First-principles data

trigonal lithium hexafluorozirconate, biaxially strained by +1% in the (0001) plane, cell otherwise fixed by GGA-PBEsol (remark: without LO-TO splitting) -> highest optical phonon frequency at Γ 565 1/cm
zinc blende Si0.5Ge0.5 (F-43m), (001) plane strained biaxially by +0.75% by GGA-PBE (remark: without LO-TO splitting) -> highest optical phonon frequency at Γ 396 1/cm; vs measured: Si0.5Ge0.5 (diamond-type random alloy, Fd-3m): highest zone-centre phonon = 490 cm⁻¹ (film, 300 K, Raman scattering)
Lu3PbS4 (lutetium lead sulfide) (Pm-3m) by GGA-PBE (remark: without LO-TO splitting) -> highest optical phonon frequency at Γ 238 1/cm
manganese(II) bromide, 2D form by GGA-PBE (remark: without LO-TO splitting) -> highest optical phonon frequency at Γ 220 1/cm
AlPt3 intermetallic (Pm-3m), same cell size and shape as FePt3 by r²SCAN (remark: without LO-TO splitting) -> highest optical phonon frequency at Γ 213 1/cm
ordered Mg0.5Zn0.5O (P3m1), (0001) plane strained biaxially by +2% by PBEsol+D3 (remark: doubtful: it relaxed to a cell whose proportions differ from the given one's by over 8%; without LO-TO splitting) -> highest optical phonon frequency at Γ 633 1/cm
hexagonal PtSn, -3% axial strain in the [11-20] direction by MACE-MPA-0 (machine-learned potential) (remark: without LO-TO splitting) -> highest optical phonon frequency at Γ 162 1/cm
Mg3ZnO4 (Pm-3m) by GGA-PBE (remark: without LO-TO splitting) -> highest optical phonon frequency at Γ 506 1/cm
MnFe intermetallic (P4/mmm), (100) plane strained biaxially by -4.5% by MEAM (force field) (remark: without LO-TO splitting) -> highest optical phonon frequency at Γ 234 1/cm
WVSi4 (tungsten vanadium silicide) (Cmmm) by PET-OMAD-S (machine-learned potential) (remark: without LO-TO splitting) -> highest optical phonon frequency at Γ 422 1/cm
gallium phosphide (P6_3mc), same cell size and shape as InP by BLYP (remark: without LO-TO splitting) -> highest optical phonon frequency at Γ 251 1/cm; vs measured: unstrained GaP (zinc blende, F-43m): highest zone-centre phonon = 367.3 cm⁻¹ (300 K, Raman scattering)
LiAgCl2 (lithium silver chloride) (Pmn2_1) by PET-MAD-S 1.6+D3(BJ) (machine-learned potential) (remark: without LO-TO splitting) -> highest optical phonon frequency at Γ 374 1/cm